Calculated properties

With MACE-MPA-0 (machine-learned potential), we obtain for HgMg3S2Se2 (P3m1) ((11-20) plane strained biaxially by -1%) an energy relative to the unstrained cell of 1.165 meV/atom and a mean in-plane stress, positive in tension of -0.707 GPa.
With EAM (force field), we obtain for Fe5Co6Pt2Ni (P4mm) a bulk modulus of 207 GPa.
With Stillinger-Weber (force field), we obtain for 4H-ZnS ((0001) plane strained biaxially by +1.6%) (remark: without LO-TO splitting) a highest zone-center phonon of 468 cm-1. In experiments on unstrained ZnS (F-43m), the highest zone-centre phonon is 276.9 cm⁻¹ (inelastic neutron scattering at room temperature).
Calculations on HfZrCu (I4mm) with MACE-MPA-0 (machine-learned potential) yield a volume of 19.2 Å³/atom.
With PBE, we obtain for SrPbSn2O6 (I-42m) (+1% uniaxial deformation along [001]) a calculated band gap of 1.33 eV.
Calculations on a sheet of MoSe2 (on the lattice of MoS2) with HSE06@PBE yield a calculated band gap of 1.84 eV.
With PBE, we obtain for MgO (P4_2/mnm) (+1% uniaxial deformation along [001]) a hole mass (harmonic mean over directions) of 2.001 m_e, an energy relative to the unstrained cell of 0.486 meV/atom and a uniaxial stress, positive in tension of 1.240 GPa.
With PBEsol, we obtain for Sr2HfNbO6 (P4/mmm) a volume of 13.4 Å³/atom.